Computed values

Compound	Symmetry	Case	Theory	Theoretical bandgap [eV]	expt.
NbP	P-6m2	-0.75% biaxial strain in the (10-10) plane	WC+SOC	0.00	unstrained NbP (non-centrosymmetric tetragonal, I41md): band gap 0 eV (metallic, no gap)